{"compound": "KNa3Se2", "space_group": "P-4m2", "method": "SevenNet-l3i5+D3(BJ) (machine-learned potential)", "volume [Å³ per atom]": 28.1}
{"compound": "FeCoNiAl", "space_group": "P4mm", "method": "EAM (force field)", "volume [Å³ per atom]": 12.3}
{"compound": "Sr2TiMnO6", "space_group": "P4/mmm", "method": "PBEsol", "remark": "not the ground state", "volume [Å³ per atom]": 11.3}
{"compound": "Ti2MoAl", "space_group": "Fm-3m", "method": "PET-OMat-S (machine-learned potential)", "volume [Å³ per atom]": 16.0}
{"compound": "β-Si3N4", "space_group": "P6_3/m", "measured": "volume 10.39 Å³/atom (200 K, diffraction)", "method": "MACE-MPA-0+D3(BJ) (machine-learned potential)", "volume [Å³ per atom]": 10.4}
{"compound": "RuCoPdNiSi8", "space_group": "Cm", "method": "r2SCAN", "volume [Å³ per atom]": 14.1}
{"compound": "WMoGeSi3", "space_group": "Amm2", "method": "r2SCAN", "volume [Å³ per atom]": 13.8}
{"compound": "AgCuAl3", "space_group": "P3m1", "method": "PET-MAD-S 1.6 (machine-learned potential)", "volume [Å³ per atom]": 16.2}
{"compound": "cubic vacancy-ordered double perovskite Rb2SnI6", "measured": "volume 43.36 Å³/atom (diffraction)", "method": "PET-OMat-S (machine-learned potential)", "volume [Å³ per atom]": 46.9}
{"compound": "Al2In2Sb3N", "space_group": "Cmm2", "method": "PBE", "volume [Å³ per atom]": 26.5}
{"compound": "Al5InN6", "space_group": "C2/m", "method": "PBEsol", "volume [Å³ per atom]": 9.1}
{"compound": "InGaS3", "space_group": "R32", "method": "PBEsol", "volume [Å³ per atom]": 19.9}
{"compound": "ferroelectric LiNbO3", "measured": "volume 10.55 Å³/atom (diffraction)", "method": "SevenNet-l3i5 (machine-learned potential)", "volume [Å³ per atom]": 11.1}
{"compound": "Fe2P-type Pt2Ge", "space_group": "P-62m", "method": "PBEsol", "volume [Å³ per atom]": 15.2}
{"compound": "Ga", "space_group": "R-3m", "measured": "Ga (Cmcm): volume 18.63 Å³/atom (220 K, diffraction)", "method": "PBEsol", "volume [Å³ per atom]": 22.0}
{"compound": "Sb2Se3", "space_group": "Pnma", "measured": "volume 27.09 Å³/atom (diffraction)", "method": "PET-OMAD-S+D3(BJ) (machine-learned potential)", "volume [Å³ per atom]": 24.6}